compound; symmetry; case; functional; remark; result; expt.
Cu4GaGe; #12; neutral gallium-on-copper antisite defect (next to 7 Cu, 4 Ga and 1 Ge), 24-atom supercell; HSE06; -; average DOS within approximately ±0.4 eV of the Fermi level 0.175 states/eV per atom; -
Mn5Si3-type Y5Si3; -; cadmium incorporated on the silicon sublattice, doped with 16.7% cadmium; r2SCAN-L; -; average DOS within approximately ±0.4 eV of the Fermi level 0.743 states/eV per atom; -
HfVAu4; #123; -; PBEsol; -; E_f -0.30 eV per atom; -
Ga6AlBN4As4; #1; -; r2SCAN; -; mixing enthalpy with respect to Cm Ga3BN2As2 and Cm Ga3AlN2As2 5.347 meV atom⁻¹; -
Cd2SnS2Se; P3m1; As substituting for Se, 1 in 4; r2SCAN+SOC; doubtful: it includes the strain energy of another functional's geometry; substitution energy E_sub 1.12 eV; -
Sc2S3; #70; palladium incorporated on the scandium sublattice (site 1 of 2), 1 in every 16 substituted; r2SCAN+rVV10; -; "cell spin magnetic moment 1 μB; max. atomic spin moment ms 0.433 μB"; -
InGaTeS; #6; -; r2SCAN+D3(BJ); -; "hole effective mass (harmonic mean over directions) 0.356 m₀; Hill-averaged shear modulus GH 16.39 GPa; VRH Young's modulus 41.28 GPa; mixing enthalpy with respect to R3m Ga2TeS and R3m In2TeS 13.60 meV atom⁻¹; νH 0.259"; -
KCuS(001) surface; #62; 15.5 Å slab; PBEsol+D3; -; valence band maximum below the vacuum level 3.46 eV; -
Ti4Au4AlTl3; P-43m; -; PET-OMat-S+D3(BJ) (machine-learned potential); -; "transverse wave speed cT in a polycrystalline solid 1.950 km/s; elastic Debye temperature θD 238.6 K"; -
MgGe2I6; C2/m; sheet, 2 layers; LDA; -; conduction band minimum below the vacuum level 3.80 eV; -
Ca3V2O8; #12; -; HSE06; -; calculated energy gap 5.14 eV; Ca3V2O8 (R3c): band gap 3.55 eV (powder, UV-vis diffuse reflectance)
Mg3TiNi4; P4/mmm; (110) surface, 8.4 Å film; HSE06; -; calculated energy gap 0.00 eV; -
TiCrIrZn; #216; -; PBEsol; without LO-TO splitting; highest optical phonon frequency at Γ 271 cm⁻¹; -
Mg5Hf3(110) surface; #123; 11.0 Å slab; r2SCAN; -; "average nearest-neighbor distance 3.084 Å; slab thickness d between the centres of the outermost atoms 9.036 Å; minimum interatomic distance 2.960 Å"; -
La2BiO2; I4/mmm; Nb substituting for La, 10% Nb; r2SCAN; -; "length of lattice vector a 4.056 Å; unit-cell edge length c 13.66 Å; average distance from the dopant site to its 4 nearest neighbors 1.982 Å; relative change in volume per atom -5.182 %"; -
CuHgF5; #12; zinc incorporated on the copper sublattice, 1 in every 4 substituted; optPBE-vdW; doubtful: the moment doesn't fit the electron count, so bands are partly filled on this k-mesh; "calculated largest Eg near the Fermi energy 1.468 eV; calculated electronic gap between occupied and empty levels 0.000 eV"; -